Zr3Ti2Mn3 in R3m by r2SCAN → V/N 18.2 Å³ per atom
ScCr3As3 in C2/m by r2SCAN+rVV10 → V/N 17.9 Å³ per atom
La2FeTe4 in P2_1/m by r2SCAN → V/N 29.7 Å³ per atom
Bi2Sb2Po2Te in R-3m by r2SCAN → V/N 35.5 Å³ per atom
tetragonal copper manganese arsenide by r2SCAN+rVV10 → V/N 14.8 Å³ per atom
Pt2ScInTe5 in P-3m1 by r2SCAN+rVV10 → V/N 26.1 Å³ per atom
cuprous fluoride (CuF) in P3_121 by r2SCAN+U → V/N 12.2 Å³ per atom
BiPtAlSe4 in P2_1/m by r2SCAN+rVV10 → V/N 25.1 Å³ per atom
Nb5N2 in R-3m by r2SCAN → V/N 14.4 Å³ per atom
PbSn6GeS8 in R3, spin-unpolarized by r2SCAN+rVV10 → V/N 25.9 Å³ per atom
cadmium(II) bromide (CdBr2) in Pa-3 by r2SCAN+rVV10 → V/N 26.7 Å³ per atom
trizinc bis(orthophosphate) (Zn3(PO4)2) in Aea2 by r2SCAN → V/N 11.8 Å³ per atom [experiment: Zn3(PO4)2 (C2/c): volume = 12.80 Å³/atom (diffraction)]
chromium heminitride (Cr2N) in P-31m by r2SCAN → V/N 10.3 Å³ per atom [experiment: volume = 9.97 Å³/atom (diffraction)]
Sm2CrNiSi4 in Pmmn by r2SCAN → V/N 17.5 Å³ per atom
Sr2Ge3 in C2/m by r2SCAN → V/N 28.7 Å³ per atom
Fr2NiFeO4 in R-3 by r2SCAN+U → V/N 18.9 Å³ per atom
In3AlBi4 in I-42m by r2SCAN+rVV10 → V/N 36.2 Å³ per atom
CuSn3As5 in P1 by r2SCAN+rVV10 → V/N 25.7 Å³ per atom
Ba2Ag4O3 in Cmcm by r2SCAN → V/N 20.0 Å³ per atom
Fe3(BO3)2 in Pnnm by r2SCAN+U → V/N 9.9 Å³ per atom
ZrNb2O5 in P-1 by r2SCAN → V/N 12.7 Å³ per atom
Cd2PF in I4_1/amd by r2SCAN+rVV10 → V/N 17.8 Å³ per atom
Ti2RuSi in Cmc2_1 by r2SCAN → V/N 14.7 Å³ per atom
HfTi2N4 in C2/c by r2SCAN → V/N 11.5 Å³ per atom